Calculated properties

ordered Sn0.5Ge0.5S0.5Se0.5 (#11)
functional: B3LYP
theoretical smallest direct gap: 2.155 eV

Cu2Sc2Se2TeS (P1), on the lattice of Cu2Al2Se2TeS
functional: HSE06
theoretical smallest direct gap: 2.027 eV

Zn3InAlS6 (#146)
functional: evGW0@PBEsol
theoretical smallest direct gap: 3.389 eV

Sr3Al2O6 (R-3c)
functional: HSE06
theoretical smallest direct gap: 4.241 eV
observed: Sr3Al2O6 (Pa-3): band gap 6.3 eV

XeC2O4F2 (#12), 6 GPa
functional: HSE06+D3(BJ)
theoretical smallest direct gap: 4.483 eV

RbKCdO2 (#107), under biaxial strain of +3% in the (001) plane
functional: mBEEF
theoretical smallest direct gap: 2.151 eV

ordered Hf0.2Ti0.8S2 (#164)
functional: HSE06+D3(BJ)
theoretical smallest direct gap: 1.278 eV

LiTaTe2 (#194)
functional: GW (G0W0 from PBE)
theoretical smallest direct gap: 1.314 eV

In2PAs (R-3m)
functional: SCAN+rVV10
theoretical smallest direct gap: 0.428 eV

Mg5SnS4Te2 (#156), fixed Mg5ZnS4Te2 cell
functional: HSE06
theoretical smallest direct gap: 2.236 eV

SnPt3S3Se5 (#6)
functional: HSE06+D3(BJ)
theoretical smallest direct gap: 1.355 eV

C20H20S2 (#2), 2 GPa
functional: LDA
theoretical smallest direct gap: 2.588 eV

Rb2SeCl6 (#225)
functional: HSE06
theoretical smallest direct gap: 3.615 eV
hole mass (harmonic mean over directions): 2.335 m_e
shear modulus (Hill average): 6.42 GPa
Young's modulus (Hill average): 16.28 GPa
elastic constant C11: 18.58 GPa
elastic constant C12: 8.18 GPa

AgCd2AlS4 (#121)
functional: TPSSh
theoretical smallest direct gap: 2.215 eV

GeBiSbSe4, nanosheet
functional: sX-LDA
theoretical smallest direct gap: 0.514 eV

AgCuAlInSe4 (#82)
functional: HSE03
theoretical smallest direct gap: 0.916 eV
hole mass (harmonic mean over directions): 0.322 m_e

ordered MoOI0.5Cl3.5 (#1), 1 GPa
functional: M06-SX
theoretical smallest direct gap: 1.465 eV

SrZnF4 (#88)
functional: optB88-vdW
theoretical smallest direct gap: 5.433 eV

MoSeTe (#8), under biaxial strain of -1% in the (100) plane
functional: r2SCAN+rVV10
theoretical smallest direct gap: 0.995 eV

ordered PtGeTe0.5Se0.5 (#4)
functional: LDA
remark: doubtful: the gap is so narrow that the bands may be crossed or inverted
theoretical smallest direct gap: 0.701 eV

carbon (#96)
functional: LDA
theoretical smallest direct gap: 5.455 eV
observed: C (Fd-3m): smallest direct gap 7.3 eV (ultraviolet reflectance with Kramers-Kronig analysis)

MgZn3Hg2S6 (#1)
functional: HSE06
theoretical smallest direct gap: 2.362 eV
shear modulus (Hill average): 25.32 GPa
Young's modulus (Hill average): 67.38 GPa
Poisson's ratio (Hill average): 0.331
longitudinal speed of sound in a polycrystal: 4.444 km/s
transverse speed of sound in a polycrystal: 2.235 km/s

tantala (#55), [100] axis strained uniaxially by +2%
functional: PBEsol
theoretical smallest direct gap: 2.929 eV
observed: unstrained Ta2O5 (Amm2): band gap 4.0 eV (powder, diffuse reflectance)

LiTaSe3 (#62)
functional: HSE06
theoretical smallest direct gap: 0.561 eV

Sr2Sc2O5 (#123), under biaxial strain of -1.5% in the (100) plane
functional: DD-r2SCANH
theoretical smallest direct gap: 4.572 eV

SrGaSiH (#156), under biaxial strain of +1.2% in the (10-10) plane
functional: HSE06
theoretical smallest direct gap: 1.679 eV
energy relative to the unstrained cell: 1.856 meV/atom
mean in-plane stress, positive in tension: 1.344 GPa

orthorhombic lead(II) oxide, 0.5 GPa
functional: HSEsol
theoretical smallest direct gap: 3.288 eV
observed: PbO (P4/nmm) at ambient pressure: smallest direct gap 2.84 eV (300 K, optical absorption)

C4H10N12O8 (C2/c), at 1.5 GPa
functional: LDA
theoretical smallest direct gap: 3.218 eV

M'-yttrium tantalate, sheared by +2.4% between the [010] and [001] axes
functional: HSE06
theoretical smallest direct gap: 6.124 eV
hole mass (harmonic mean over directions): 1.901 m_e
energy relative to the unstrained cell: 1.402 meV/atom
shear stress: 1.529 GPa
observed: unstrained YTaO4 (C2/c): optical gap 5.0 eV (single crystal, absorption edge from Tauc plots of polarized transmittance)

In2Ga4SeS5 (#8)
functional: PBEsol+D3(BJ)
theoretical smallest direct gap: 0.970 eV

LuCuSSe (#12)
functional: HSE06
theoretical smallest direct gap: 2.399 eV

MgZnTe2 (Pmn21)
functional: DD-RSH-CAM
theoretical smallest direct gap: 2.886 eV